Computed values

Formula, Symmetry, Case, Functional, Theoretical smallest direct gap [eV], observed
TiO2, Pnma, "(010) surface, 7.4 Å film", DFT-LDA, 3.396, "bulk TiO2 (anatase, I41/amd): smallest direct gap 3.5 eV"
HfTiO4, P21212, -, HSE, 4.275, -
Cd2 Se1 Te1, P3m1, -, HSE06+D3(BJ), 1.230, -
yttrium orthoniobate (YNbO4), P2_1, "(1 0 0)-oriented surface, 10.4 Å thick film", PBE0@PBE, 5.604, "bulk YNbO4 (monoclinic fergusonite, C2/c): band gap 4.55 eV (powder, UV-vis diffuse reflectance)"
SiCO4, C2221, -, HSE06@PBE, 8.576, -
Al2 As1 P1, P3m1, "(11-20)-oriented surface, 9.9 Å thick film", HSEsol, 2.478, -
Ge1 N4 Si2, P2_1/m, "(0 1 0)-oriented surface, 7.4 Å thick film", HSE06@PBE, 2.339, -
Al1 Ga3 N4, Cm, -, GGA-PBE, 2.453, "Al1 Ga3 N4 (alloy, P63mc): band gap 3.95 eV (film, 106 nm, 300 K, spectroscopic ellipsometry)"